Calculated properties

Within rev-vdW-DF2, a two-dimensional (2D) nanosheet of Mo2Te3S (Cm) (1-layer slab) (remark: doubtful) is found to have an ionization energy of 5.41 eV.

A two-dimensional (2D) nanosheet of CoNiBr4 (C2/m) (2-layer-thick film) was studied in HSEsol, where its electron affinity (EA) equals 4.68 eV.

HfNbSe4 (P2/m) was studied in PBE+D3(BJ), where its formation energy equals -1.05 eV atom⁻¹.

Within PBEsol, SbTe2I(001) (Pmma) (film thickness 11.3 Å) is found to have a density of states within about 0.2 eV of the Fermi energy of 0.232 states/eV per atom.

monoclinic ZrO2 (P21/c) was studied in HSE06, where its calculated smallest valence-to-conduction band gap at the same k-point equals 5.325 eV. In the lab, ZrO2 (P21/c) shows a smallest direct gap of 5.3 eV (monoclinic, electron energy loss spectroscopy).

La2Pd4CdPb (P-3m1) was studied in PBEsol, where its lattice constant a equals 4.674 Å, its lattice parameter c equals 9.098 Å, its mass density equals 9.868 g/cm3, its mean distance to the closest neighbouring atom equals 2.850 Å and its smallest interatomic separation equals 2.796 Å.

Cs2AuCuO2(010) (C2/m) (film thickness 5.8 Å) was studied in PBEsol+U, where its electron affinity (EA) equals 0.55 eV.

Within SevenNet-0 (machine-learned potential), a neutral vacancy on the Ge sublattice in Ge2As2Te5 (P-3m1) (36-site supercell, all Δμ = 0 relative to the elemental phases) (remark: doubtful: it includes the strain energy of another functional's geometry) is found to have an E_f of 0.37 eV.